Relaxed structures from a DFT study of Sr on Si's site in Si3N4 (P63/m); Sr relaxed off the site, like an interstitial beside a vacancy

They can include metastable forms, forms that only their symmetry keeps from distorting, and reference structures, such as a clean host or a free molecule. Many lattices were held, and may come from another functional.

A supercell with the defect (48 N, 35 Si and 1 Sr atoms, charge -2), relaxed in r2SCAN:
84
Lattice="3.8027 -6.5864 5.8111 -7.6053 0 5.8111 -3.8027 -6.5864 -5.8111" pbc="T T T"
Sr -3.85 -6.154 -5.106
N -2.809 -8.748 -2.184
N -2.363 -4.57 -2.196
N -6.343 -6.433 -2.144
N -1.116 -11.154 -0.859
Si -3.593 -9.263 -0.717
N -5.185 -8.548 -0.735
N -9.033 -6.776 -0.713
N -1.469 -6.78 -0.734
Si -6.175 -5.439 -0.739
Si -1.589 -5.071 -0.74
N -4.742 -4.493 -0.713
N -1.363 -1.906 -0.713
N -7.579 -8.797 0.711
N -2.824 -8.734 0.721
N 0.006 -8.677 0.74
Si -5.994 -8.102 0.732
Si -1.339 -7.787 0.725
Si -8.912 -7.742 0.735
N -6.205 -6.383 0.736
N -2.383 -4.571 0.729
Si -3.993 -3.955 0.716
N -3.85 -2.23 0.735
Si -2.3 -1.542 0.718
Si -2.509 -12 2.226
Si -5.44 -11.647 2.194
N -3.87 -10.961 2.162
Si -3.593 -9.256 2.167
N -5.188 -8.552 2.187
N -9.029 -6.781 2.182
N -1.477 -6.784 2.18
Si -6.18 -5.444 2.195
Si 1.405 -5.443 2.169
Si -1.585 -5.083 2.179
Si -9.093 -4.988 2.16
N -4.771 -4.455 2.176
N 0.005 -4.392 2.175
Si 0.211 -2.692 2.186
Si -7.387 -2.649 2.187
N -1.366 -1.914 2.158
N -1.087 -11.189 2.318
N -7.496 -4.364 2.253
Si -0.214 -10.563 3.558
N -7.625 -8.792 3.623
N -2.789 -8.746 3.616
Si 1.548 -8.131 3.598
Si -1.372 -7.756 3.606
Si -8.992 -7.742 3.649
N -6.19 -6.394 3.642
N 1.258 -6.433 3.585
N -2.428 -4.6 3.628
Si -4.009 -3.918 3.624
N -3.817 -2.21 3.611
Si -2.236 -1.523 3.638
Si -5.179 -1.139 3.641
N -6.217 -11.19 3.658
Si -7.849 -10.528 3.713
N -0.022 -8.831 3.663
Si -6.031 -8.131 3.655
N -6.585 -2.149 3.652
N -3.696 -10.949 5.02
Si 1.287 -5.42 5.023
Si -5.293 -11.567 5.108
Si -3.582 -9.236 5.07
N -5.157 -8.55 5.08
N -1.434 -6.802 5.076
Si -6.206 -5.441 5.096
Si -1.629 -5.08 5.085
N -7.593 -4.391 5.104
N -4.826 -4.385 5.067
N -0.074 -4.378 5.077
Si -7.396 -2.686 5.084
N -5.965 -11.122 6.542
N -2.788 -8.753 6.538
Si -6.075 -8.147 6.538
Si -1.402 -7.737 6.534
N -6.095 -6.355 6.529
N 1.261 -6.4 6.533
N -2.463 -4.648 6.535
Si -4.026 -3.929 6.543
N -6.585 -2.135 6.542
N -5.15 -8.536 8.002
N -1.436 -6.792 7.992
N -4.815 -4.397 7.987

A supercell with the defect (120 N, 89 Si and 1 Sr atoms, charge -2), relaxed in r2SCAN:
210
Lattice="0 -13.1728 0 -11.408 -6.5864 0 0 0 -14.5277" pbc="T T T"
N -9.763 -17.7 -13.801
N -11.394 -15.268 -13.801
N -6.583 -15.35 -13.802
Si -9.871 -14.74 -13.801
Si -5.207 -14.325 -13.802
N -2.543 -12.98 -13.801
N -9.893 -12.937 -13.801
Sr -0.05 -12.723 -13.8
N -6.285 -11.241 -13.801
Si -7.838 -10.504 -13.801
N -7.579 -8.793 -13.802
N -10.387 -8.722 -13.802
N -2.822 -8.738 -13.801
Si -5.99 -8.105 -13.802
Si -1.333 -7.797 -13.801
Si -8.913 -7.738 -13.802
N -6.195 -6.382 -13.802
N -2.391 -4.581 -13.801
Si -3.992 -3.945 -13.802
N -3.845 -2.227 -13.802
Si -2.298 -1.531 -13.802
Si -9.098 -18.15 -12.368
Si -10.013 -12.029 -12.359
Si -3.589 -9.262 -12.358
N -9.025 -6.776 -12.351
N -1.363 -1.905 -12.364
Si -7.383 -15.822 -12.338
N -8.949 -15.124 -12.338
N -5.238 -13.384 -12.344
Si -2.513 -11.995 -12.297
Si -5.442 -11.661 -12.347
N -11.406 -10.979 -12.349
N -8.645 -10.953 -12.335
N -3.885 -10.963 -12.343
Si -11.199 -9.275 -12.347
N -5.186 -8.554 -12.341
N -1.464 -6.789 -12.339
Si -6.181 -5.438 -12.338
Si -1.588 -5.089 -12.346
N -4.762 -4.461 -12.348
N -7.497 -4.366 -12.272
N -1.105 -11.161 -12.209
Si -0.23 -10.542 -10.967
N -9.993 -17.768 -10.908
N -6.572 -15.338 -10.878
Si -9.833 -14.716 -10.916
Si -5.177 -14.327 -10.888
N -10.002 -12.972 -10.897
N -2.547 -13.011 -10.852
N -6.261 -11.213 -10.883
Si -7.83 -10.484 -10.887
N -7.613 -8.77 -10.884
N -2.801 -8.759 -10.892
N -0.011 -8.804 -10.875
N -10.401 -8.75 -10.897
Si -6.014 -8.11 -10.892
Si -1.379 -7.759 -10.913
Si -8.994 -7.725 -10.897
N -6.183 -6.389 -10.886
N -2.403 -4.595 -10.887
Si -3.997 -3.931 -10.893
N -3.811 -2.221 -10.905
Si -2.237 -1.516 -10.885
Si -9.2 -18.224 -9.454
Si -7.398 -15.843 -9.443
N -8.979 -15.138 -9.443
N -5.225 -13.378 -9.433
Si -10.029 -12.027 -9.449
Si -2.413 -12.015 -9.445
Si -5.395 -11.654 -9.442
N -11.405 -10.977 -9.438
N -8.637 -10.988 -9.436
N -3.806 -10.976 -9.433
N -0.996 -11.025 -9.426
Si -11.203 -9.261 -9.442
Si -3.592 -9.264 -9.447
N -5.185 -8.569 -9.437
N -9.018 -6.786 -9.44
N -1.411 -6.798 -9.444
Si -6.225 -5.431 -9.441
Si -1.584 -5.078 -9.443
N -7.597 -4.39 -9.422
N -4.81 -4.426 -9.441
N -1.377 -1.966 -9.443
N -10.02 -17.783 -7.986
N -6.586 -15.352 -7.986
Si -9.818 -14.699 -7.995
Si -5.189 -14.328 -7.989
N -9.999 -12.969 -7.99
N -2.401 -12.967 -7.982
N -6.236 -11.204 -7.987
Si -7.82 -10.499 -7.989
Si -0.206 -10.508 -7.997
N -10.395 -8.757 -7.99
N -7.611 -8.782 -7.986
N -2.79 -8.757 -7.989
N 0.001 -8.786 -7.981
Si -6.016 -8.11 -7.99
Si -8.99 -7.736 -7.992
Si -1.378 -7.748 -7.995
N -6.193 -6.385 -7.988
N -2.422 -4.618 -7.989
Si -4.007 -3.915 -7.991
N -3.804 -2.197 -7.992
Si -2.215 -1.51 -7.99
Si -9.192 -18.235 -6.538
Si -7.397 -15.849 -6.538
N -8.977 -15.139 -6.538
N -5.217 -13.379 -6.538
Si -10.028 -12.023 -6.538
Si -2.412 -12.014 -6.538
Si -5.393 -11.653 -6.538
N -8.628 -10.997 -6.538
N -3.803 -10.977 -6.538
N -1.01 -11 -6.538
Si -11.202 -9.261 -6.538
Si -3.591 -9.261 -6.538
N -5.182 -8.562 -6.538
N -9.014 -6.791 -6.538
N -1.409 -6.796 -6.538
Si -6.221 -5.433 -6.538
Si -1.59 -5.074 -6.538
N -7.597 -4.393 -6.538
N -4.814 -4.417 -6.538
N 0 -4.391 -6.538
N -1.379 -1.972 -6.538
N -10.02 -17.783 -5.089
N -6.586 -15.352 -5.089
Si -9.818 -14.699 -5.08
Si -5.189 -14.328 -5.086
N -9.999 -12.969 -5.085
N -2.401 -12.967 -5.094
N -6.236 -11.204 -5.088
Si -7.82 -10.499 -5.086
Si -0.206 -10.508 -5.078
N -10.395 -8.757 -5.086
N -7.611 -8.782 -5.088
N -2.79 -8.757 -5.086
N 0.001 -8.786 -5.094
Si -6.016 -8.11 -5.085
Si -8.99 -7.736 -5.084
Si -1.378 -7.748 -5.08
N -6.193 -6.385 -5.087
N -2.422 -4.618 -5.086
Si -4.007 -3.916 -5.084
N -3.805 -2.197 -5.083
Si -2.215 -1.51 -5.086
N -7.597 -4.39 -3.653
Si -9.2 -18.224 -3.621
Si -7.398 -15.843 -3.632
N -8.979 -15.138 -3.632
N -5.225 -13.378 -3.642
Si -10.029 -12.027 -3.626
Si -2.413 -12.015 -3.63
Si -5.395 -11.654 -3.633
N -11.405 -10.977 -3.638
N -8.637 -10.988 -3.639
N -3.806 -10.976 -3.643
N -0.996 -11.025 -3.649
Si -11.203 -9.261 -3.633
Si -3.592 -9.264 -3.628
N -5.185 -8.569 -3.638
N -9.018 -6.786 -3.635
N -1.411 -6.798 -3.631
Si -6.225 -5.431 -3.634
Si -1.584 -5.078 -3.632
N -4.81 -4.427 -3.634
N -1.377 -1.966 -3.633
N -9.993 -17.768 -2.167
N -6.573 -15.338 -2.198
Si -9.833 -14.716 -2.159
Si -5.177 -14.327 -2.187
N -10.002 -12.972 -2.178
N -2.547 -13.011 -2.223
N -6.261 -11.213 -2.192
Si -7.83 -10.484 -2.189
N -7.613 -8.77 -2.191
N -2.801 -8.759 -2.183
N -0.011 -8.804 -2.199
N -10.401 -8.75 -2.178
Si -6.014 -8.11 -2.183
Si -1.379 -7.759 -2.162
Si -8.994 -7.725 -2.178
N -6.183 -6.389 -2.189
N -2.403 -4.595 -2.188
Si -3.997 -3.931 -2.182
N -3.811 -2.221 -2.171
Si -2.237 -1.516 -2.19
Si -0.23 -10.542 -2.108
N -1.105 -11.162 -0.866
Si -2.513 -11.995 -0.778
N -7.497 -4.366 -0.803
Si -9.098 -18.15 -0.707
Si -7.384 -15.822 -0.737
N -8.949 -15.124 -0.738
N -5.238 -13.384 -0.731
Si -10.013 -12.029 -0.716
Si -5.442 -11.661 -0.729
N -11.406 -10.979 -0.726
N -8.645 -10.953 -0.741
N -3.884 -10.963 -0.732
Si -11.199 -9.275 -0.728
Si -3.589 -9.262 -0.717
N -5.186 -8.554 -0.734
N -9.025 -6.776 -0.724
N -1.464 -6.789 -0.736
Si -6.181 -5.438 -0.737
Si -1.588 -5.089 -0.729
N -4.762 -4.461 -0.727
N -1.363 -1.905 -0.712

A supercell with the defect (48 N, 35 Si and 1 Sr atoms, charge -2), relaxed in HSE06:
84
Lattice="3.7991 -6.5802 5.8041 -7.5982 0 5.8041 -3.7991 -6.5802 -5.8041" pbc="T T T"
Sr -3.85 -6.141 -5.1
N -2.806 -8.739 -2.181
N -2.362 -4.564 -2.192
N -6.342 -6.431 -2.14
N -1.118 -11.15 -0.862
Si -3.589 -9.256 -0.716
N -5.18 -8.542 -0.734
N -9.026 -6.768 -0.713
N -1.467 -6.771 -0.733
Si -6.171 -5.437 -0.738
Si -1.588 -5.063 -0.738
N -4.738 -4.491 -0.711
N -1.362 -1.905 -0.713
N -7.574 -8.788 0.709
N -2.822 -8.723 0.72
N 0.005 -8.665 0.74
Si -5.99 -8.097 0.731
Si -1.339 -7.776 0.724
Si -8.905 -7.731 0.734
N -6.201 -6.379 0.735
N -2.382 -4.565 0.728
Si -3.992 -3.951 0.716
N -3.846 -2.229 0.734
Si -2.296 -1.544 0.717
Si -2.51 -11.994 2.224
Si -5.436 -11.634 2.191
N -3.867 -10.951 2.159
Si -3.59 -9.247 2.165
N -5.184 -8.545 2.184
N -9.021 -6.773 2.18
N -1.476 -6.776 2.178
Si -6.176 -5.442 2.193
Si 1.401 -5.439 2.167
Si -1.584 -5.076 2.177
Si -9.085 -4.983 2.159
N -4.768 -4.453 2.173
N 0.005 -4.387 2.173
Si 0.212 -2.689 2.183
Si -7.379 -2.647 2.184
N -1.365 -1.913 2.156
N -1.088 -11.186 2.32
N -7.489 -4.361 2.251
Si -0.217 -10.555 3.556
N -7.619 -8.784 3.618
N -2.786 -8.736 3.611
Si 1.545 -8.127 3.593
Si -8.983 -7.733 3.645
Si -1.369 -7.747 3.601
N -6.186 -6.39 3.638
N 1.252 -6.431 3.58
N -2.427 -4.595 3.624
Si -4.009 -3.915 3.62
N -3.815 -2.209 3.606
N -6.578 -2.146 3.647
Si -2.235 -1.526 3.634
Si -5.173 -1.136 3.636
N -6.213 -11.179 3.652
Si -7.845 -10.519 3.706
N -0.023 -8.825 3.659
Si -6.027 -8.127 3.651
N -3.693 -10.939 5.013
Si 1.282 -5.42 5.016
Si -5.289 -11.555 5.1
Si -3.578 -9.227 5.064
N -5.152 -8.543 5.074
N -1.432 -6.795 5.07
Si -6.203 -5.437 5.09
Si -1.629 -5.074 5.079
N -7.586 -4.386 5.099
N -4.824 -4.381 5.061
N -0.074 -4.374 5.071
Si -7.388 -2.683 5.077
N -5.958 -11.114 6.534
N -2.785 -8.744 6.53
Si -6.069 -8.14 6.53
Si -1.399 -7.728 6.526
N 1.26 -6.397 6.525
N -6.09 -6.35 6.522
N -2.464 -4.643 6.526
Si -4.026 -3.924 6.534
N -6.58 -2.129 6.534
N -5.145 -8.53 7.992
N -1.434 -6.784 7.981
N -4.814 -4.393 7.976

A supercell with the defect (48 N, 35 Si and 1 Sr atoms, charge -2), relaxed in PBEsol:
84
Lattice="3.8129 -6.6042 5.8211 -7.6259 0 5.8211 -3.8129 -6.6042 -5.8211" pbc="T T T"
Sr -3.864 -6.171 -5.115
N -2.806 -8.769 -2.186
N -2.374 -4.569 -2.198
N -6.376 -6.462 -2.148
N -1.119 -11.195 -0.848
Si -3.591 -9.291 -0.718
N -5.192 -8.579 -0.737
N -9.064 -6.779 -0.712
N -1.467 -6.789 -0.732
Si -6.201 -5.463 -0.742
Si -1.596 -5.072 -0.74
N -4.762 -4.512 -0.718
N -1.356 -1.913 -0.716
N -7.603 -8.821 0.71
N -2.825 -8.75 0.722
N 0.001 -8.726 0.744
Si -6.009 -8.136 0.732
Si -1.335 -7.802 0.726
Si -8.931 -7.749 0.736
N -6.232 -6.411 0.735
N -2.394 -4.57 0.73
Si -4.016 -3.964 0.717
N -3.861 -2.237 0.737
Si -2.299 -1.559 0.719
Si -2.522 -12.045 2.227
Si -5.458 -11.665 2.197
N -3.879 -10.99 2.163
Si -3.592 -9.282 2.171
N -5.197 -8.583 2.192
N -9.058 -6.785 2.187
N -1.477 -6.794 2.181
Si -6.207 -5.47 2.199
Si 1.399 -5.468 2.174
Si -1.593 -5.085 2.182
Si -9.127 -4.989 2.163
N -4.794 -4.474 2.178
N 0.006 -4.404 2.18
Si -7.396 -2.657 2.191
Si 0.224 -2.699 2.189
N -1.36 -1.922 2.162
N -1.087 -11.234 2.311
N -7.519 -4.376 2.257
Si -0.225 -10.595 3.562
N -7.649 -8.817 3.628
N -2.784 -8.767 3.621
Si 1.556 -8.166 3.605
Si -1.364 -7.767 3.611
N 1.248 -6.463 3.592
N -6.215 -6.423 3.648
N -2.441 -4.602 3.634
Si -4.034 -3.927 3.63
N -3.829 -2.216 3.615
Si -2.239 -1.54 3.643
Si -5.184 -1.129 3.648
N -6.24 -11.207 3.663
Si -7.883 -10.557 3.721
N -0.022 -8.86 3.673
Si -6.046 -8.166 3.662
Si -9.01 -7.752 3.655
N -6.59 -2.152 3.657
N -3.709 -10.978 5.028
Si 1.285 -5.448 5.034
Si -5.317 -11.584 5.118
Si -3.581 -9.261 5.079
N -5.166 -8.581 5.09
N -1.435 -6.81 5.084
Si -6.233 -5.466 5.106
Si -1.638 -5.083 5.093
N -7.614 -4.401 5.115
N -4.852 -4.4 5.076
N -0.073 -4.39 5.086
Si -7.404 -2.692 5.092
N -2.784 -8.774 6.549
Si -1.396 -7.747 6.545
N -6.118 -6.386 6.542
N 1.262 -6.429 6.544
N -2.478 -4.651 6.545
N -6.005 -11.134 6.553
Si -6.092 -8.186 6.55
Si -4.052 -3.937 6.554
N -6.595 -2.133 6.553
N -5.157 -8.566 8.014
N -1.437 -6.797 8.005
N -4.841 -4.41 8.004
